Simulation summary

DFT-r2SCAN gives rhombohedral cadmium metastannate (CdSnO₃) (No. 161) an E_form of -1.6 eV per atom.

r2SCAN+rVV10 gives tetragonal Li₂BaBi₂ (No. 129) a V/N of 28 Å³/atom.

r2SCAN, quasi-harmonic to first order predicts that wurtzite magnesium sulfide (No. 186) has a coefficient of linear thermal expansion parallel to c at room temperature from DFT with the r2SCAN functional of 3.4 ppm/°C. Experimentally, MgS (cubic, Fm-3m) has a linear thermal expansion coefficient of 14.6 10⁻⁶/K.

DFT-r2SCAN gives orthorhombic bismuth triborate (BiB₃O₆) (No. 29) an E_form of -2.3 eV per atom.

r2SCAN, for the best-conducting or the mean polarisation gives cubic CuSeS (No. 198) an energy ħω_pl of the lowest plasma resonance (highest-conductivity or mean polarisation) of 1.74 eV.

DFT-r2SCAN gives tetragonal Sr₂GaNbO₆ (No. 87) an electronic part of the relative permittivity at the r²SCAN level of 4.39.

DFT-PBEsol gives KNi2As2 (I4/mmm) an E_form of -0.4 eV per atom.

PBEsol, harmonic predicts that hexagonal Zr₂B₂S (No. 194) has a lowest zone-centre optic phonon wavenumber calculated with PBEsol (negative when imaginary) of 115 cm⁻¹, a GGA-PBEsol frequency of the top Gamma-point phonon excluding the LO shift of 682 cm⁻¹, a PBEsol frequency of the softest cell-doubling mode (negative values denote imaginary modes) of 66 cm⁻¹, a largest imaginary phonon frequency from PBEsol (shown as negative, 0 if none) of 0 cm⁻¹, a highest phonon frequency calculated with PBEsol of 690 cm⁻¹ and a centroid of the PBEsol phonon density of states of 378 cm⁻¹.

Boltzmann equation in PET-MAD, on a structure that the potential relaxed and DFT didn't, with Si's mass set to 72.6 gives tetragonal Zn₂TiSiN₄ (No. 82) (temperature: 300, mass of: Si, mass: 72.6) an off-diagonal share of the phonon thermal conductivity at room temperature (BTE, machine-learned force field, mass of one atomic species changed) of 0.0 %, a four-phonon scattering fraction for heat-carrying phonons at room temperature (BTE, MLIP, one element's mass changed) of 4 % and a κ-weighted median phonon MFP at room temperature with mass substitution on one element (Boltzmann transport, ML force field) of 184.6 nm.

DFT-PBEsol predicts that hexagonal Mg₆PdCd₂ (No. 189) has an electrical resistivity of a square nanowire 8 nm wide at room temperature of 20.8 μΩ cm.

HSE06 with spin-orbit coupling where it matters, averaged at 300 K gives hexagonal ordered W₀.₅Mo₀.₅Se₂ (No. 187) a HSE06 mean hole effective mass m_h* of 0.55 m_e.

DFT-HSE06 predicts that rhombohedral CsZnCl₃ (No. 160) has a theoretical band gap of 4.9 eV.

DFT-PBE gives CaTlGa (P63mc) a theoretical band gap of 0.0 eV.

DFT-r2SCAN predicts that trigonal RhIrSn₂ (No. 164) has a net magnetic moment μ of 0.0 μ_B/atom.

DFT-r2SCAN predicts that monoclinic barium orthotellurate (Ba₃TeO₆) (No. 15) has a net magnetic moment μ of 0.0 μ_B/atom.

DFT-r2SCAN gives monoclinic lithium stannate (No. 15) a calculated density of 5.03 g/cm³, an energy relative to competing phases of -45 meV atom⁻¹ and a cohesive energy (E_coh) of 4.55 eV per atom. Measurements on it find a density of 4.98 g/cm³ (β, single crystal, X-ray density, X-ray diffraction).

DFT-r2SCAN predicts that trigonal strontium monohydride (SrH) (No. 164) has a theoretical band gap of 0.0 eV.

DFT-r2SCAN predicts that rhombohedral Na₂GeTeO₆ (No. 146) has an electron effective mass m* of 0.46 m_e.

r2SCAN+rVV10 predicts that tetragonal CaLa₂Se₄ (No. 122) has a V/N of 26 Å³/atom.

G0W0 from r2SCAN gives triclinic Cs₂Zr₃O₇ (No. 2) (gap: G0W0) a theoretical minimum direct G0W0 band gap without excitonic effects of 6.32 eV.

DFT-r2SCAN gives trigonal Mg₃Ni₂CuH₃ (No. 164) a V/N of 10 Å³/atom.

DFT-r2SCAN gives orthorhombic NdOs₂B₂ (No. 70) a calculated density of 12.04 g/cm³, an energy relative to competing phases of -52 meV atom⁻¹ and a DOS(E_F) of 0.34 per eV per atom.

DFT-r2SCAN gives tetragonal Li₂PtSi₂ (No. 141) an E_form of -0.5 eV per atom.

DFT-r2SCAN gives monoclinic ordered K₀.₅Na₀.₅RhO₂ (No. 10) a calculated density of 5.83 g/cm³, an energy relative to competing phases of 33 meV atom⁻¹ and a cohesive energy (E_coh) of 4.30 eV per atom.

DFT-r2SCAN gives orthorhombic LiYbAs (No. 62) a frequency of the highest optical mode at q = 0 neglecting LO–TO splitting of 384 cm⁻¹, a lowest optic-mode frequency ω_opt,min of 56 cm⁻¹ and an RMS phonon frequency of 222 cm⁻¹.

DFT-r2SCAN predicts that TiVB (P-62m) has a theoretical band gap of 0.0 eV.

derived from G0W0 from r2SCAN (with r2SCAN's spin-orbit coupling added) predicts that orthorhombic bismuth selenoiodide (BiSeI) (No. 62) has a theoretical absolute offset from 1.7 eV of the G₀W₀ energy gap E_g including spin-orbit interaction of 0.09 eV.

DFT-r2SCAN predicts that ilmenite AgSbO3 (R-3) has a V/N of 14 Å³/atom. In the lab, AgSbO3 (Fd-3m) shows a volume of 13.44 Å³/atom (298 K, diffraction).

DFT-r2SCAN gives orthorhombic CaMoB₄ (No. 65) (remark: the magnetic order is undecided) a net magnetic moment μ of 0.0 μ_B/atom.

DFT-r2SCAN gives tetragonal TiRuRhIn (No. 131) an E_form of -0.7 eV per atom.

r2SCAN+rVV10, for the best-conducting or the mean polarisation gives tetragonal Nb₃Si₂ (No. 127) an energy ħω_pl of the lowest plasma resonance (highest-conductivity or mean polarisation) of 20.65 eV.

DFT-PBEsol predicts that tetragonal NaHo₃Ni₄B₁₆ (No. 119) has a V/N of 10 Å³/atom.